DFT results

According to DFT (r2SCAN), Sc2RhAu2 [I4/mmm] has a bulk elastic modulus of 137 GPa.

According to DFT (r2SCAN), Ni3Sn-type SnMn<sub>3</sub> has a modulus of rigidity of 48 GPa and a Young's modulus of 120 GPa.

At the DFT (r2SCAN) level, Ir<sub>2</sub>FeMg<sub>2</sub> [C2/m, no. 12] shows a formation energy of -0.24 eV atom⁻¹.

At the DFT (r2SCAN) level, CoWB<sub>3</sub> (1 5 0) [Cmcm, no. 63] (non-spin-polarized) shows a workfunction of 4.75 eV.

According to hybrid DFT (HSE06), ordered Ba<sub>0.25</sub>Sr<sub>0.75</sub>TiO<sub>3</sub> [I4mm, no. 107] has a calculated band gap E<sub>g</sub> of 3.39 eV. As measured, Ba0.25Sr0.75TiO3 (alloy, Pm-3m) has a band gap of 3.4 eV (film, UV-vis spectrophotometry).

At the DFT (r2SCAN) level, Nb<sub>3</sub>PdKO<sub>9</sub> [Pnc2, no. 30] shows a D<sub>calc</sub> of 5.34 g/cc, an E<sub>compound</sub> − E<sub>competing</sub> phases of 36 meV/atom and a cohesive energy (E<sub>coh</sub>) of 6.05 eV atom⁻¹.

At the DFT (r2SCAN) level, chalcopyrite InLiSe<sub>2</sub> shows a D<sub>calc</sub> of 4.41 g/cc, an E<sub>compound</sub> − E<sub>competing</sub> phases of -72 meV/atom and a cohesive energy (E<sub>coh</sub>) of 3.31 eV atom⁻¹. Measurements on InLiSe2 (orthorhombic, Pna21) find a density of 4.47 g/cm³.

At the DFT (r2SCAN) level, Pt<sub>2</sub>LaSr [Amm2, no. 38] shows a bulk elastic modulus of 69 GPa.